DFT results

When the Fe-Co-Pd-Au compound FeCoPdAu in Pmmm is calculated with SevenNet-l3i5 (machine-learned potential), the average volume per atom is 14.2 Å³ per atom.
When BiSbSe₃ in R3m is calculated with r2SCAN meta-GGA, the average volume per atom is 27.1 Å³ per atom.
When In3GaAlSb5 in R3m is calculated with r2SCAN meta-GGA, the average volume per atom is 32.8 Å³ per atom.
We ran PET-OMAD-S (machine-learned potential) on 4H-SiC in P63mc (+2% uniaxial strain along [0001]) and found that its average volume per atom is 10.5 Å³ per atom. Experimentally, unstrained SiC (R3m) has a volume of 10.36 Å³/atom (diffraction).